Computed values

Formula & Space group & Theory & Volume [Å³ per atom] & measured \\
\hline
Sr$_{4}$CdSi$_{7}$ & No. 146 & r²SCAN & 24.4 & - \\
CsSmSiS$_{4}$ & No. 19 & HSEsol & 26.8 & volume 27.34 Å³/atom (diffraction) \\
NbPTe & No. 71 & r2SCAN+rVV10 & 19.9 & - \\
Y$_{2}$NiBe$_{2}$Si & No. 25 & r²SCAN & 17.2 & - \\